DFT results

Calculations on GeSi2O6 in C2 (-1.2% uniaxial strain along [001]) with DFT-LDA yield a theoretical E_g (direct) of 4.746 eV.
Calculations on ordered Sn0.5Ge2.5N4 in Pm (-3.6% biaxial strain in the (001) plane) with HSEsol yield a theoretical E_g (direct) of 3.093 eV.
Calculations on ordered Mg0.5Zn0.5O in R-3m (-1% biaxial strain in the (0001) plane) with DFT-LDA yield a theoretical E_g (direct) of 3.260 eV. In experiments on Mg0.5Zn0.5O (alloy, P63mc), the band gap is 4.5 eV (film).
Calculations on willemite-II Si3N4 with r2SCANh yield a theoretical E_g (direct) of 5.703 eV. In the lab, Si3N4 (cubic spinel, Fd-3m) shows a band gap of 4.8 eV (powder, soft X-ray absorption and emission spectroscopy).
With HSE06 hybrid DFT, we obtain for WMo2Si6 (tungsten molybdenum silicide) in C222 (-4.5% biaxial strain in the (001) plane) a theoretical E_g (direct) of 1.052 eV.
Calculations on LaSi2NbO8 in I-4m2 (+2.25% biaxial strain in the (001) plane) with PBE0@PBE yield a theoretical E_g (direct) of 4.985 eV.
Calculations on HfCd2SiN4 in Pc with HSE06@PBE yield a theoretical E_g (direct) of 2.715 eV.
Calculations on K2NiF4-type Ca2SiO4 (-1% biaxial strain in the (110) plane) with HSE06@PBE yield a theoretical E_g (direct) of 7.203 eV.